| Formula | Space group | System | Functional | Remark | Result | measured |
|---|---|---|---|---|---|---|
| Ag7Cd | Fm-3m | - | r²SCAN | - | volume 18 Å³ per atom | - |
| BaSn5 | P6/mmm | - | HSE06 | - | formation energy -0.3 eV per atom | - |
| V2TiReS8 | Pmm2 | - | HSE06+D3(BJ) | - | calculated band gap 0.0 eV | - |
| Ga2BiSbO8 | Immm | - | r²SCAN | - | bulk modulus 198 GPa | - |
| CuAl6 | C2/m | P = 15 GPa | r²SCAN | - | longest distance from Al to its first shell of neighbours 2.725 Å; change in volume -11.05 % | - |
| H2Ca2O3 | P-3m1 | uniaxial ε_[11-20] = +1.6%, ε⊥ = 0 | rev-vdW-DF2 | doubtful | hole mass (harmonic mean over directions) 1.496 m_e | - |
| TiCo4Pt | F-43m | -1.5% (111) biaxial strain | r2SCAN+rVV10 | doubtful | volume 12 Å³ per atom | - |
| Ir3Te4 | R-3m | - | rev-vdW-DF2 | - | volume 23 Å³ per atom | - |
| ScSb3Se4Te2 | - | sheet, +2% uniaxial strain in its plane, at right angles to a shortest lattice vector | LDA | - | calculated smallest direct gap 1.141 eV | - |
| B2NAs | P3m1 | in the unit cell of B2NP | rev-vdW-DF2 | - | density of states within about 0.4 eV of the Fermi level 0.249 states/eV per atom | - |
| B2Al3AsSb4 | Cm | - | TASK | - | calculated band gap 0.3 eV | - |
| ordered Ta4CoAl0.5Ga0.5 | P422 | -2% (001) biaxial strain | HISS | - | density of states within about 0.4 eV of the Fermi level 0.515 states/eV per atom; energy relative to the unstrained cell 19.92 meV/atom; mean in-plane stress, positive in tension -10.20 GPa | - |
| Ti3Pd4 | I4/mmm | - | GGA-PBEsol | - | lowest optical phonon at the zone centre (negative if imaginary) 81.20 cm⁻¹ | - |
| GaSH | Amm2 | - | HSE06+D3 | - | volume 20 Å³ per atom | - |
| W2FeB2 | P4/mbm | +1.5% uniaxial deformation along [001] | LDA | - | volume 10 Å³ per atom | - |
| Ir2Co7Ni | P3m1 | at 20 GPa | r²SCAN | - | net magnetic moment 1.4 μB per atom | - |
| Nb2MoCo | P4/mmm | - | MACE-MPA-0 (machine-learned potential) | - | volume 16 Å³ per atom | - |
| Co4Pd4PtRu4 | I4/m | - | GGA-PBEsol | - | density of states within about 0.4 eV of the Fermi level 1.294 states/eV per atom; spin polarisation near the Fermi level -25.92 %; largest spin moment on one atom 1.547 μB | - |
| Cd3Ga3Si2SbO14 | P321 | - | SevenNet-0 (machine-learned potential) | without LO-TO splitting | highest zone-center phonon frequency 936 cm⁻¹ | - |
| Zr2WAl | P4/mmm | - | optPBE-vdW | - | elastic Debye temperature 314.9 K | - |
| ZrSnSe4 | P2/m | - | r2SCAN+rVV10 | doubtful: it includes the strain energy of another functional's geometry | formation energy -0.9 eV per atom | - |
| ordered Mg0.5Cd0.25Zn0.25Te | Pm | - | SevenNet-l3i5 (machine-learned potential) | without LO-TO splitting | highest zone-center phonon frequency 240 cm⁻¹ | - |
| CrAg2 | I4/mmm | - | PET-OMat-S (machine-learned potential) | - | formation energy 0.4 eV per atom | - |
| TiNiGe | P-62m | +1.6% biaxial strain in the (10-10) plane | PET-MAD-S 1.6 (machine-learned potential) | - | volume 14 Å³ per atom | - |
| Pt2NiRu3 | R3m | - | GGA-PBEsol | - | formation energy 0.6 eV per atom | - |
| LaFe2Ga | P63/mmc | in the unit cell of LaFe2Si | GGA-PBEsol | - | elastic constant C13 54.78 GPa; elastic constant C33 153.0 GPa; elastic constant C44 18.29 GPa; largest spin moment on one atom 0.977 μB; Poisson's ratio (Hill average) 0.343; longitudinal speed of sound in a polycrystal 4.912 km/s | - |
| RaMnTeO6 | P312 | P = 2 GPa | GGA-PBEsol | - | mean electron effective mass 0.86 electron masses | - |
| CrHfCN | Fdd2 | - | HSE06 | - | net magnetic moment 0.7 μB per atom | - |
| Cu2MnGeS4 | I-42m | +1% (001) biaxial strain | GGA-PBEsol | - | net magnetic moment 0.6 μB per atom | - |
| NaCrSe2 | P-3m1 | at 3 GPa | GGA-PBEsol | - | net magnetic moment 0.8 μB per atom | NaCrSe2 (R-3m) at ambient pressure: saturation moment per atom 0.75 μB (single crystal, in a saturating field, 2 K, SQUID magnetometry) |
| ordered Mg0.2Hg0.4Zn0.4Se | R3m | - | MS0 | doubtful: it includes the strain energy of another functional's geometry | formation energy -0.6 eV per atom | - |
| CsYbBr3 | Pm-3m | - | r²SCAN | - | shear modulus (Hill average) 14.79 GPa; Young's modulus (Hill average) 37.23 GPa; elastic constant C11 58.03 GPa; elastic constant C12 9.62 GPa; elastic constant C44 10.51 GPa; Poisson's ratio (Hill average) 0.259 | - |